GFN1-xTB (tight binding) run on SnSi4C5 (P3m1) finished: computed smallest valence-to-conduction band gap at the same k-point = 2.563 eV
HSE06@PBE run on wurtzite AlSb, +1% biaxial strain in the (11-20) plane finished: computed smallest valence-to-conduction band gap at the same k-point = 1.549 eV [lab value: unstrained AlSb (F-43m): smallest direct gap 2.2 eV]
LDA (VWN) run on ordered SnS1.25Se0.75 (No. 156) finished: computed smallest valence-to-conduction band gap at the same k-point = 0.755 eV [lab value: SnS1.25Se0.75 (alloy, P-3m1): optical gap 1.71 eV (300 K, piezoreflectance)]
PBE0 run on A-type La2O3 finished: computed smallest valence-to-conduction band gap at the same k-point = 6.276 eV [lab value: La2O3 (C-form, Ia-3): optical gap 5.6 eV (film, onset of strong absorption, UV absorption edge)]